Ba2CoReO6 (Fm-3m): theory against experiment

Lattice constant a
- calculated, PBE: 8.142 Å
- lab: 8.078 Å